Crystal, Symmetry, Case, Method, Remark, Result, experiment
GaAl2As3, Imm2, -, r2SCAN+D3(BJ), -, calculated largest energy gap near the Fermi level 1.812 eV; calculated energy gap between occupied and unoccupied states 1.812 eV, -
KO3Cl phase II, R3m, -, r2SCAN, -, calculated largest energy gap near the Fermi level 5.529 eV; calculated energy gap between occupied and unoccupied states 5.529 eV, KO3Cl (P21/m): band gap = 8.0 eV (reflection and photoemission yield spectra)
SnSi6Ge7, R3, "Ge-site C (site 3 of 3), on 1 of 21 sublattice sites", HSE06@PBE, "doubtful: the k-points may have missed a band edge, or a crossing of bands", calculated largest energy gap near the Fermi level 1.052 eV; calculated energy gap between occupied and unoccupied states 1.052 eV, -
sinoite (Si2N2O), -, -, r2SCAN, -, calculated largest energy gap near the Fermi level 5.392 eV; calculated energy gap between occupied and unoccupied states 5.392 eV, -
Ga3AlO6, R3, "In substituting for Al, 1 in 4", PBEsol+D3(BJ), -, calculated largest energy gap near the Fermi level 2.554 eV; calculated energy gap between occupied and unoccupied states 2.554 eV, "Al0.5Ga1.5O3 (alloy, monoclinic beta, C2/m): band gap = 5.15 eV (film, XPS energy loss onset)"
KNaMg2F6, P4/mmm, "O substituting for F (2-fold site), 16.7% O", mBJ, -, calculated largest energy gap near the Fermi level 6.779 eV; calculated energy gap between occupied and unoccupied states 0.000 eV, -
ScBiO3, R3c, "Pb substituting for Sc, 1 in 6", PBEsol, "doubtful: the moment doesn't fit the electron count, so bands are partly filled on this k-mesh", calculated largest energy gap near the Fermi level 1.525 eV; calculated energy gap between occupied and unoccupied states 0.000 eV, -
SbBN2, P-3m1, -, PBE0, -, calculated largest energy gap near the Fermi level 3.214 eV; calculated energy gap between occupied and unoccupied states 3.214 eV, -
GaAlN2, P3m1, "Al-site Ge (site 2 of 2), +1.6% (0001) epitaxial strain, dopant fraction 1/8", mBJ, -, calculated largest energy gap near the Fermi level 3.284 eV; calculated energy gap between occupied and unoccupied states 0.000 eV, -
GeSi7C8, P3m1, "P substituting for Si (site 7 of 7), 4.76% P", PBE, doubtful, calculated largest energy gap near the Fermi level 1.917 eV, -
Pb2CO3Br2, P4/mbm, "Cl substituting for Br (13-fold site), 1 in 8", HSE06@PBE, -, calculated largest energy gap near the Fermi level 3.867 eV; calculated energy gap between occupied and unoccupied states 3.867 eV, -
β-GaS, P63/mmc, "neutral Ga vacancy, 32-atom cell", r2SCANh, -, calculated largest energy gap near the Fermi level 1.158 eV; calculated energy gap between occupied and unoccupied states 0.269 eV; net spin magnetic moment per cell 1 μB; maximum local spin moment 0.108 μB, undoped GaS (P63/mmc): band gap = 2.5 eV